Q: What does r²SCAN+U give for Ba2FeAl3O8 in P3?
A: The theoretical minimum vertical gap between the valence and conduction bands is 3.92 eV.

Task: estimate the PBE+U result for KCrS₂ (potassium chromium disulfide) in R3̄m.
Answer: frequency of the most intense infrared-active mode 286 cm⁻¹, IR intensity of the strongest mode 796 km/mol per formula unit, total IR intensity per unit volume 12.02 km/mol per Å³, relative contribution of the strongest band to the total infrared intensity 78 % and highest Γ-point phonon frequency without LO–TO splitting 323 cm⁻¹

Q: What does r²SCAN+U give for Na₅Mn₆Pd₁₂O₃₆ (sodium manganese palladium oxide) in P2/m?
A: The atomic volume is 14 Å3/atom.

Q: What does r²SCAN+U give for Na₄FeO₅ (sodium iron oxide) in P1̄?
A: The maximum on-site magnetic moment is 2.58 μB and the ferromagnetic stabilization energy relative to the lowest competing magnetic order is -13.9 meV per magnetic atom.

Task: estimate the r2SCAN result for Cs₂ZrF₆ (cesium hexafluorozirconate) in P6₃mc.
Answer: calculated density 4.22 g/cm3, signed distance to the hull of all other phases (positive above) 14 meV/atom and E_coh per atom 5.05 eV/atom

Q: What does r²SCAN+rVV10 give for Cs₃SbSe₄ in I4̄3m?
A: The atomic volume is 40 Å3/atom.

Task: estimate the r²SCAN+U result for HeCoF₃ in P4/mbm.
Answer: atomic volume 11 Å3/atom

Q: What does r2SCAN give for LiCu₂F₆ (lithium copper fluoride) in P4₂/mnm?
A: The magnetic moment is 0.0 μB per atom.

Task: estimate the PBE result for CsCuF₄ (cesium copper fluoride) in P4/mmm.
Answer: formation enthalpy -1.9 eV/atom

Task: estimate the vdW-DF-cx result for LuOI (lutetium oxyiodide) in P4/nmm.
Answer: theoretical band gap 3.2 eV

Task: estimate the r²SCAN+rVV10 result for BeNb4Te2Cl2 in I4/mmm.
Answer: formation enthalpy -0.8 eV/atom

Q: What does r²SCANh give for SiH₂S₃ in Cmc2₁?
A: The formation enthalpy is -0.5 eV/atom.

Task: estimate the r2SCAN result for Heusler Fe₂TiGa.
Answer: atomic volume 13 Å3/atom
Experiment gives it a volume of 12.54 Å³/atom (diffraction).

Q: What does PBE give for Cr₂BS₄ in Fd3̄m?
A: The maximum on-site magnetic moment is 2.25 μB, the saturation magnetization is 0.00 T, the absolute DOS spin polarization at E_F is 0.0 % and the ferromagnetic stabilization energy relative to the lowest competing magnetic order is -23 meV per magnetic atom.

Q: What does PBE give for bcc neodymium (spin-unpolarized)?
A: The calculated density is 6.73 g/cm3 and the density of states at the Fermi energy is 3.04 per eV per atom.
As measured, Nd (bcc, Im-3m) has a density of 6.8 g/cm³.

Task: estimate the PBE result for CaBeF₄ (calcium fluoroberyllate) in P6₄22.
Answer: theoretical band gap 7.3 eV